Calculated properties

calcium indium nitride (Ca2InN) in Cmcm, pH: 0 | a Pourbaix diagram (r²SCAN, with tabulated energies of ions and oxides) | energy above the Pourbaix hull at pH = 0 and E = 0 V: 2.96 eV atom⁻¹ | fraction of atoms, not counting oxygen and hydrogen, that pass into solution or the gas phase at pH 0 and a potential of 0 V: 100 % | Pilling–Bedworth ratio for the O-containing solids formed at pH 0 and 0 V: 0.0